## cubic Ba3GeN (No. 221)
PBEsol results
formation energy from the elements: -0.46 eV per atom

## trigonal CaMg2Sb2 (No. 164)
sX-LDA results
calculated bandgap: 1.09 eV

## rhombohedral Sc2ZnAl3 (No. 166)
PET-OMat-S (machine-learned potential) results
remark: without LO-TO splitting
highest-frequency Γ mode without LO–TO splitting: 436 1/cm

## rhombohedral TaV2S6 (No. 148)
rVV10 results
volume per atom: 18.8 Å^3/atom

## orthorhombic V2Cr2Mo (No. 38)
r2SCAN+rVV10 results
formation energy from the elements: 0.03 eV per atom

## monoclinic Na2YScS4 (No. 10)
PBEsol results
mean high-frequency relative permittivity: 5.809
long-wavelength refractive index n∞ averaged over polarisation directions: 2.410

## monoclinic GaAl3Sb4 (No. 8)
PBEsol results
volume per atom: 29.1 Å^3/atom

## HfTi3Pd2 (P4mm)
PBEsol results
ρ0λ within the basal plane: 10.66 10⁻¹⁶ Ω m²
ρλ product along [001]: 16.91 10⁻¹⁶ Ω m²
polycrystalline Poisson's ratio ν (Hill average): 0.323
longitudinal sound velocity vl (polycrystalline): 5.096 km s⁻¹
polycrystalline shear wave velocity: 2.607 km s⁻¹
Debye characteristic temperature from elastic data: 342.3 K

## orthorhombic La2ZrTaGe2 (No. 71)
PET-OMat-S (machine-learned potential) results
bulk modulus: 58 GPa

## rhombohedral CaZnSe2 (No. 166)
SevenNet-l3i5 (machine-learned potential) results
formation energy from the elements: -1.17 eV per atom

## monoclinic BaHfSbP (No. 8)
r²SCAN results
density: 6.856 g/cc
mean distance to the closest neighbouring atom: 2.844 angstrom
lattice parameter a: 7.285 angstrom
length of lattice vector b: 12.45 angstrom
c-axis lattice parameter: 7.856 angstrom
conventional unit-cell parameter β: 107.2 °

## Si5C (P3m1), at 6 GPa
PBEsol results
remark: without LO-TO splitting
highest-frequency Γ mode without LO–TO splitting: 741 1/cm

## orthorhombic ZnV2O6 (No. 38)
OFR2 results
volume per atom: 14.8 Å^3/atom
experiment: ZnV2O6 (C2): volume = 11.07 Å³/atom (diffraction)

## tetragonal MoRuRhSi (No. 139)
HSE06 results
DOS near EF (about ±0.4 eV): 0.266 states/eV per atom
modulus of rigidity (Hill average): 164.4 GPa
Young's modulus E in the Hill approximation: 417.2 GPa
highest zone-center phonon frequency of the computed cell: 399.5 1/cm
polycrystalline Poisson's ratio ν (Hill average): 0.269
longitudinal sound velocity vl (polycrystalline): 7.108 km s⁻¹

## Mg3Al2O6 (R3m)
r²SCAN results
remark: doubtful
κl,avg (300 K): 11.06 W m-1 K-1
κL perpendicular to c at 300 K: 12.97 W m-1 K-1
κL along the c axis at 300 K: 7.219 W m-1 K-1
isotopically pure lattice thermal conductivity κ_pure at 300 K, averaged over x, y and z: 11.28 W m-1 K-1

## tetragonal Sn2SSe (No. 141), at a pressure of 2 GPa
PBEsol results
remark: without LO-TO splitting
highest-frequency Γ mode without LO–TO splitting: 176 1/cm

## rhombohedral Ga3AlP2Bi2 (No. 160)
HSE06 results
calculated bandgap: 0.00 eV

## orthorhombic Sr2Y3ScO8 (No. 31)
PBEsol results
formation energy from the elements: -3.42 eV per atom

## monoclinic Ba4AsSe2Cl (No. 10)
PBEsol results
minimum optical phonon frequency ω_min at the Γ point (imaginary modes negative): 48.87 1/cm

## In3GaO6 (Cmc21), at 12 GPa
HSE06 results
calculated bandgap: 2.59 eV

## BaAlZn2 (Fm-3m)
PBEsol results
minimum optical phonon frequency ω_min at the Γ point (imaginary modes negative): 99.51 1/cm

## monoclinic Au4MnCu (No. 10)
BEEF-vdW results
magnetization M: 0.72 Bohr magnetons per atom

## rhombohedral MgPb3Se3Te (No. 160)
LDA results
volume per atom: 29.3 Å^3/atom

## BaSrMg2SeS3 (Pmm2)
PBEsol results
hole conductivity effective mass (directional harmonic mean): 0.543 m₀
modulus of rigidity (Hill average): 26.58 GPa
Young's modulus E in the Hill approximation: 68.14 GPa
highest zone-center phonon frequency of the computed cell: 354.6 1/cm
alloy formation enthalpy from the Pmm2 parent compounds Ba2Mg2SeS3 and Sr2Mg2SeS3: 9.523 meV/atom
polycrystalline Poisson's ratio ν (Hill average): 0.282

## trigonal Ga6Se5S (No. 156)
r²SCAN results
remark: doubtful: it includes the strain energy of another functional's geometry
formation energy from the elements: -0.71 eV per atom

## monoclinic GaAlSe3 (No. 9), lattice fixed to that of GaAlS3
r²SCAN results
ε(0): 9.9

## Mg2ScPd2 (C2/m)
PBEsol results
minimum optical phonon frequency ω_min at the Γ point (imaginary modes negative): 84.61 1/cm
electron-phonon coupling constant λ: 0.221
electronic mean free path ℓ at 300 K: 10.14 nm

## monoclinic TiPt2Se5Te (No. 8), at a pressure of 3 GPa
r2SCAN+D3(BJ) results
volume per atom: 21.6 Å^3/atom

## rhombohedral ZnSnO3 (No. 148), lattice fixed to that of ZnTiO3
HSE06 results
calculated bandgap: 3.91 eV
experiment: unstrained ZnSnO3 (R-3): optical gap = 3.7 eV (at an unstated temperature, by optical absorption)

## monoclinic HfSiGe2O8 (No. 12)
PBEsol results
mean high-frequency relative permittivity: 4.460
long-wavelength refractive index n∞ averaged over polarisation directions: 2.112
minimum optical phonon frequency ω_min at the Γ point (imaginary modes negative): 31.81 1/cm

## cubic Co3PdC (No. 221)
N12 results
magnetization M: 0.61 Bohr magnetons per atom

## trigonal GaAl3AsSb3 (No. 156)
r2SCAN+SOC results
formation energy from the elements: -0.28 eV per atom